DFT results

orthorhombic In2Al3P5 (Imm2), (100) plane strained biaxially by -2% by PBEsol → unit-cell edge length a 4.036 angstrom, unit-cell parameter b 19.52 angstrom, lattice parameter c 5.508 angstrom, density ρ 3.562 g/cm3, avg. NN distance r_NN 2.369 angstrom, shortest center-to-vertex distance in the P coordination polyhedron 2.326 angstrom
rhombohedral AgCuCl2 (R-3m), at p = 12 GPa by PBEsol → unit-cell edge length a 3.317 angstrom, lattice parameter c 19.44 angstrom, density ρ 6.518 g/cm3, avg. NN distance r_NN 2.448 angstrom, shortest center-to-vertex distance in the Cu coordination polyhedron 2.383 angstrom, maximum first-shell bond length around copper 2.383 angstrom
HoPtBi (P42/mmc) by PBEsol → unit-cell edge length a 4.643 angstrom, lattice parameter c 7.093 angstrom, density ρ 12.36 g/cm3, avg. NN distance r_NN 2.921 angstrom
rhombohedral Al2PAs (R3m), (0001) plane strained biaxially by +3.6% by PBEsol → unit-cell edge length a 4.083 angstrom, lattice parameter c 18.96 angstrom, density ρ 2.909 g/cm3, avg. NN distance r_NN 2.416 angstrom, shortest center-to-vertex distance in the Al coordination polyhedron 2.374 angstrom, maximum first-shell bond length around aluminum 2.487 angstrom
rock-salt zinc monoxide (Fm-3m) by PBEsol → unit-cell edge length a 4.266 angstrom [measured: a = 4.28 Å (powder, energy-dispersive synchrotron X-ray diffraction)]
Ti3C2Ge (P63/mmc), +0.75% biaxial strain in the (0001) plane by PBEsol → unit-cell edge length a 3.086 angstrom, lattice parameter c 17.65 angstrom, density ρ 5.481 g/cm3, avg. NN distance r_NN 2.207 angstrom, shortest center-to-vertex distance in the C coordination polyhedron 2.080 angstrom, maximum first-shell bond length around carbon 2.185 angstrom [measured: unstrained Ti3C2Ge (P63/mmc): a = 3.07, c = 17.76 Å, density 5.55 g/cm³ (theoretical density from lattice parameters)]
Sr3NbV2O9 (P1) by PBE+U → unit-cell edge length a 5.654 angstrom, unit-cell parameter b 5.673 angstrom, lattice parameter c 14.10 angstrom
w-indium mononitride, (0001) plane strained biaxially by +0.75% by PBEsol → unit-cell edge length a 3.565 angstrom, lattice parameter c 5.681 angstrom, density ρ 6.841 g/cm3, avg. NN distance r_NN 2.165 angstrom, shortest center-to-vertex distance in the In coordination polyhedron 2.165 angstrom, maximum first-shell bond length around indium 2.170 angstrom [measured: unstrained InN (hexagonal, P63mc): a = 3.533, c = 5.693 Å; unstrained InN (wurtzite, P63mc): density 6810 kg/m³ (300 K)]
rhombohedral Hf3Ti2N5 (R-3m), +1% uniaxial deformation along [0001] by PBE → unit-cell edge length a 3.132 angstrom, lattice parameter c 38.59 angstrom, density ρ 10.65 g/cm3, avg. NN distance r_NN 2.209 angstrom, shortest center-to-vertex distance in the Ti coordination polyhedron 2.154 angstrom, maximum first-shell bond length around titanium 2.206 angstrom
Ba3MnVO7 (I4mm) by PBE+U → unit-cell edge length a 4.038 angstrom, lattice parameter c 21.10 angstrom
monoclinic Ta3VO10 (Pm), (001) plane strained biaxially by +0.8% by r2SCAN → unit-cell edge length a 3.927 angstrom, unit-cell parameter b 3.821 angstrom, lattice parameter c 12.63 angstrom, density ρ 6.606 g/cm3, avg. NN distance r_NN 1.844 angstrom, shortest center-to-vertex distance in the V coordination polyhedron 1.602 angstrom
ScNbIr6B (F-43m) by PBE → unit-cell edge length a 8.039 angstrom, density ρ 16.65 g/cm3, avg. NN distance r_NN 2.251 angstrom
BaAl2ZrO6 (I-42m) by PBE → unit-cell edge length a 5.386 angstrom, lattice parameter c 7.647 angstrom, density ρ 5.667 g/cm3, avg. NN distance r_NN 2.038 angstrom
Gd3Pt4Ge6 (P21/m) by PBE+U → unit-cell edge length a 8.836 angstrom, unit-cell parameter b 4.402 angstrom, lattice parameter c 13.33 angstrom, angle β between the conventional lattice vectors a and c 99.50 degrees
trigonal Co2ZrSi6 (P-3m1) by PBE → unit-cell edge length a 3.689 angstrom, lattice parameter c 11.25 angstrom, density ρ 4.731 g/cm3, avg. NN distance r_NN 2.343 angstrom, shortest center-to-vertex distance in the Zr coordination polyhedron 2.754 angstrom, maximum first-shell bond length around zirconium 3.037 angstrom
rock-salt hafnium(III) nitride by PBEsol → unit-cell edge length a 4.490 angstrom, density ρ 14.12 g/cm3, avg. NN distance r_NN 2.245 angstrom [measured: a = 4.52 Å (fcc), density 13840 kg/m³]
orthorhombic WMoIr2Co4 (Amm2) by PBEsol → unit-cell edge length a 4.145 angstrom, unit-cell parameter b 5.266 angstrom, lattice parameter c 9.054 angstrom, density ρ 15.12 g/cm3, avg. NN distance r_NN 2.538 angstrom, shortest center-to-vertex distance in the Ir coordination polyhedron 2.539 angstrom
ZrVMn (Imma) by PBE → unit-cell edge length a 5.061 angstrom, unit-cell parameter b 5.179 angstrom, lattice parameter c 7.058 angstrom, density ρ 7.076 g/cm3, avg. NN distance r_NN 2.655 angstrom, shortest center-to-vertex distance in the Mn coordination polyhedron 2.528 angstrom
monoclinic yttrium orthotantalate (P2_1/c) by r2SCAN → unit-cell edge length a 5.853 angstrom, unit-cell parameter b 4.961 angstrom, lattice parameter c 5.776 angstrom, density ρ 7.041 g/cm3, avg. NN distance r_NN 2.014 angstrom, angle β between the conventional lattice vectors a and c 110.1 degrees [measured: YTaO4 (phase not stated): density 7.5 g/cm³ (Nb-activated phosphor)]
K2PbClF6 (Fm-3m), at 0.5 GPa by r2SCAN → unit-cell edge length a 9.410 angstrom, density ρ 3.466 g/cm3, avg. NN distance r_NN 2.384 angstrom, shortest center-to-vertex distance in the K coordination polyhedron 3.339 angstrom, maximum first-shell bond length around potassium 3.339 angstrom, dilatation ΔV/V -2.295 %
monoclinic Pt2PdNiSi4 (Pm) by PBE → unit-cell edge length a 5.491 angstrom, unit-cell parameter b 3.543 angstrom, lattice parameter c 5.972 angstrom, density ρ 9.540 g/cm3, avg. NN distance r_NN 2.394 angstrom, angle β between the conventional lattice vectors a and c 90.11 degrees
trigonal SnHf3O8 (P3m1) by PBEsol → unit-cell edge length a 6.306 angstrom, lattice parameter c 10.29 angstrom, density ρ 3.665 g/cm3, avg. NN distance r_NN 1.928 angstrom, shortest center-to-vertex distance in the Hf coordination polyhedron 1.923 angstrom, maximum first-shell bond length around hafnium 1.935 angstrom
trigonal GaAlN2 (P3m1), (0001) plane strained biaxially by -0.5% by PBE → unit-cell edge length a 3.157 angstrom, lattice parameter c 5.159 angstrom, density ρ 4.650 g/cm3, avg. NN distance r_NN 1.919 angstrom, shortest center-to-vertex distance in the Ga coordination polyhedron 1.947 angstrom, maximum first-shell bond length around gallium 1.983 angstrom
orthorhombic GeSi7 (Amm2), at p = 4.5 GPa by PBEsol → unit-cell edge length a 3.806 angstrom, unit-cell parameter b 7.609 angstrom, lattice parameter c 10.75 angstrom, density ρ 2.872 g/cm3, avg. NN distance r_NN 2.322 angstrom, shortest center-to-vertex distance in the Si coordination polyhedron 2.314 angstrom